First-principles data

We ran DFT (r2SCAN) on Li3TaNb2Co3Al3 (space group Imm2) and found that its average volume per atom is 12.9 Å³ per atom.
When CoTeI (space group Pmmn, orthorhombic) is calculated with rVV10, the average volume per atom is 27.0 Å³ per atom.
We ran hybrid DFT (HSE06) on InLuO3 (space group Cmcm) and found that its average volume per atom is 12.1 Å³ per atom.
We ran DFT (r2SCAN) on MnNi₄Si₂Ge₄ (space group I4̄2m, tetragonal) and found that its average volume per atom is 14.4 Å³ per atom.
Experiment gives PbTiO3 (P4mm) a volume of 12.66 Å³/atom (90 K, diffraction). We ran SCAN+rVV10 on PbTiO₃ (space group P2₁/m, monoclinic) and found that its average volume per atom is 13.6 Å³ per atom.
We ran PET-OMat-S (machine-learned potential) on Hf₃Cr₂FeAu₃Si₆ (space group F222, orthorhombic) and found that its average volume per atom is 15.7 Å³ per atom.
When Hf₃Zr₆Ti₃Fe₂Se₄ (space group P31m, trigonal) is calculated with DFT (PBEsol), the average volume per atom is 17.8 Å³ per atom.
When Pb₄STeSe₂ (space group P2₁/m, monoclinic) is calculated with hybrid DFT (HSE06), the average volume per atom is 29.8 Å³ per atom.
We ran PET-OMat-S (machine-learned potential) on La4FeNiO8 (space group C2/m) (remark: doubtful: it relaxed to a cell whose proportions differ from the given one's by over 8%) and found that its average volume per atom is 14.2 Å³ per atom.
When Mn2Hg5 (P4/mbm) is measured, the volume is 20.39 Å³/atom (diffraction). We ran DFT (PBEsol) on Mn₂Hg₅ (space group P4/mbm, tetragonal) and found that its average volume per atom is 19.6 Å³ per atom.
When Y₂CoAl (space group P4/mmm, tetragonal) is calculated with PET-OMat-S (machine-learned potential), the average volume per atom is 21.3 Å³ per atom.
We ran SOGGA on LuNiIn₂ (space group Cmcm, orthorhombic) and found that its average volume per atom is 19.3 Å³ per atom.